crystal  symmetry  theory  compression modulus [GPa]  experiment
Zn2LiRbO3  P42/mnm  r2SCAN+rVV10  86  -
Ru2MgGd3  P4/mmm  r2SCAN  63  -
Zn2CuGd  Cmcm  r2SCAN  85  -
Cr3GeC  Cmcm  r2SCAN  140  -
WVTa  I4mm  r2SCAN  231  -
Mn2RuSi  I-4m2  r2SCAN  163  -
Bi2AsSe2  C2/m  r2SCAN+rVV10  36  -
Pt5K  P6/mmm  r2SCAN  161  -
Pb15OsTe24  P1  r2SCAN+rVV10  29  -
GaZr  Pnma  r2SCAN  124  -
Pd5Mg4Sb4  R3m  r2SCAN+rVV10  100  -
V2GaO4  I41/amd  r2SCAN  209  -
MnCr2O4  Fd-3m  r2SCAN+rVV10  194  bulk modulus 199.2 GPa (powder, synchrotron XRD in diamond-anvil cell to 9 GPa)
Ca2Pd3Sb4  I4/mmm  r2SCAN  64  -
MnCa7Sr24O32  R3m  r2SCAN  93  -
ZnMgS2  Pna21  r2SCAN+rVV10  70  -
In2CuPSe2  I-4m2  r2SCAN+rVV10  67  -
AlLa3Ge  Pmc21  PBEsol  53  -
La2Ag5Al5  Pmmm  r2SCAN  91  -
fluorite-type LuH2  Fm-3m  r2SCAN  97  -
TaAgN2  I-42d  r2SCAN  120  -
ZnIr2Ca2  Immm  r2SCAN  96  -
Mg4BaSi3  P4/mmm  r2SCAN  56  -
CaBaO2  R-3m  r2SCAN  90  -